compound, symmetry, experiment, functional, E_form [eV per atom]
Nb3O7, I-4m2, -, PBEsol, -2.66
NaNiO2, "Cc, #9", -, r²SCAN+U, -1.32
BaB2C4, Ama2, -, r²SCAN, -0.30
KNaSiF6, "F-43m, #216", -, r²SCAN, -3.37
Sc2FeRh5B2, P4/mbm, -, PBE, -0.72
NbPtBe, "Pnma, #62", -, r²SCAN, -0.67
Ni2ZrAl, "Fm-3m, #225", -, PBE, -0.61
Li2CeSe2S, "Cmmm, #65", -, r²SCAN, -1.67
LaAuS, "Pnma, #62", -, PBE, -1.42
SrIr3Be2, P6/mmm, -, r²SCAN, -0.43
ScSnS2Br, "Pnma, #62", -, PBE, -1.29
GeS2, "P-3m1, #164", "GeS2 (P21/c): formation enthalpy -125 kJ/mol (at 298 K, by fluorine bomb calorimetry)", PBE, -0.20
Fe2Ga2S5, "P63/mmc, #194", -, r²SCAN+rVV10, -0.66
Ni5CuGaGe, "Pmm2, #25", -, r²SCAN, -0.22
KAgAu2Se2, "C2/m, #12", -, HSE06, -0.51
LaNiPO, P4/nmm, -, r²SCAN+rVV10, -2.15